Simulation summary

Formula & Space group & Case & lab value & Theory & V/N [A^3/atom] \\
\hline
C$_{48}$H$_{20}$Cl$_{4}$ & No. 2 & at a pressure of 4 GPa & C48H20Cl4 (P-1) at ambient pressure: volume 10.75 Å³/atom (200 K, diffraction) & PET-MAD-S 1.6+D3(BJ) (machine-learned potential) & 8.7 \\
SrCaSe$_{4}$ & No. 65 & - & - & DFT-PBEsol & 27.4 \\
Cs2TlRhF6 & Fm-3m & - & - & DFT-r2SCAN & 19.6 \\
VSnS2Se2 & P-3m1 & - & - & rev-vdW-DF2 & 21.7 \\